Computed values

compound & space group & system & theory & mean atomic volume [Å3/atom] & measured \\
\hline
Y$_{6}$WO$_{12}$ & R$\bar{3}$, no. 148 & +2% uniaxial strain along [0001] & MACE-MPA-0 (machine-learned potential) & 14 & unstrained Y6WO12 (R-3): volume = 13.48 Å³/atom (diffraction) \\
Sr$_{3}$NiBi$_{2}$O$_{9}$ & P$\bar{3}$m1, no. 164 & - & MACE-MPA-0 (machine-learned potential) & 14 & - \\
Lu$_{3}$O & P6$_{3}$22, no. 182 & - & r2SCAN & 21 & - \\
Na$_{4}$ZnBi$_{2}$ & R$\bar{3}$m, no. 166 & - & HSE06 & 34 & - \\